Simulation summary

DFT-r2SCAN run on BaNiGe in Pnma, orthorhombic finished: V/N = 25.2 Å³ per atom [lab value: volume = 25.03 Å³/atom (293 K, diffraction)]
DFT-r2SCAN run on PdAl2 in Fm-3m, cubic finished: V/N = 17.1 Å³ per atom
DFT-r2SCAN run on Tc2Co3Al in Cmmm, orthorhombic finished: V/N = 12.6 Å³ per atom
r²SCAN+rVV10 run on Sc8Te3 in C2/m, monoclinic finished: V/N = 23.8 Å³ per atom
r²SCAN+rVV10 run on AgHgSe in C2/m finished: V/N = 24.5 Å³ per atom
DFT-r2SCAN run on PbCu2TeSe2 in Imm2 finished: V/N = 26.1 Å³ per atom
DFT-r2SCAN run on Hf14ZrMoO32 in P1, triclinic finished: V/N = 11.5 Å³ per atom
DFT-r2SCAN run on CuPd5Se8 in F-43m, cubic finished: V/N = 20.7 Å³ per atom